Computed values

Task: estimate the PET-OMat-S+D3(BJ) (machine-learned potential) result for Li<sub>4</sub>RuIrO<sub>6</sub> (C2).
Answer: volume 8.8 Å3/atom

Q: What does MACE-MPA-0 (machine-learned potential) give for Mn3SSe2 (C2/m) (+4.5% biaxial strain in the (010) plane)?
A: The volume is 20.2 Å3/atom.

Experimentally, NiFe (P4/mmm) has a volume of 11.49 Å³/atom (diffraction).
Task: estimate the DFT (PBE) result for NiFe (Pm-3m).
Answer: volume 11.6 Å3/atom

Task: estimate the optB88-vdW result for MoReS<sub>4</sub> (P-6m2) (under an applied pressure of 0.5 GPa).
Answer: volume 18.1 Å3/atom

Q: What does DFT-LDA give for HfZrS<sub>4</sub> (P-3m1) (ε<sub>biax</sub> = +1.6% in the (0001) plane)?
A: The volume is 21.5 Å3/atom.

Q: What does PBE+D3(BJ) give for ZrSnS<sub>4</sub> (P2/m) (under an applied pressure of 2 GPa)?
A: The volume is 21.1 Å3/atom.

Q: What does r2SCAN meta-GGA give for CuIn (P-6m2)?
A: The volume is 17.6 Å3/atom.

Experimentally, CaTl3 (Pm-3m) has a volume of 27.54 Å³/atom (diffraction).
Q: What does r2SCAN meta-GGA give for CaTl<sub>3</sub> (Pm-3m)?
A: The volume is 27.9 Å3/atom.